Computed values

Cu2ZnSnS4 in I-4, #82 / DFT-PBE / formation energy per atom: -0.49 eV atom⁻¹; vs measured: formation enthalpy = -468 kJ/mol (at 298 K, by reaction calorimetry from simple sulphides)
LiNiGa2 in Fm-3m, #225 / DFT (LDA) / mean atomic volume: 11.9 Å³ per atom
zinc-blende GaAs, uniaxial [110] strain of +1.5% / hybrid DFT (HSE06) / calculated direct gap E_g,dir: 0.909 eV; vs measured: unstrained GaAs (F-43m): band gap = 1.5 eV (0 K)
In2Al2N3Sb in P3m1, at 1 GPa / r²SCAN+D3(BJ) / electronic density of states near the Fermi level (within about 0.2 eV): 0.124 states/eV per atom
ordered Sn0.25Ge0.375Si0.375 in Cm, #8 / GFN1-xTB (tight binding) / mean atomic volume: 25.1 Å³ per atom
In2AlAs2Sb in Imm2, #44, uniaxial [001] strain of +2.4% / DFT-PBE / ΔE vs. the undeformed cell: 2.643 meV/atom / σ (uniaxial, tension positive): 1.194 GPa
MgCo6Ge6 in P6/mmm, #191, -0.5% (10-10) biaxial strain / DFT-PBE / c lattice constant: 7.675 angstrom / density: 7.933 g cm⁻³ / average nearest-neighbor distance ⟨d_NN⟩: 2.437 angstrom / minimum first-shell distance around Co: 2.409 angstrom / largest Co–ligand distance in the first coordination shell: 2.623 angstrom / perpendicular strain ε_⊥ along the (10-10) normal: 0.315 %; vs measured: unstrained MgCo6Ge6 (P6/mmm): a = 5.071, c = 7.745 Å (diffraction)
Ga2InSbAs2 in P3m1, #156 / PBE0 (remark: doubtful: the run may have ended in a false, metastable or unconverged electronic or spin state) / calculated energy band gap: 0.00 eV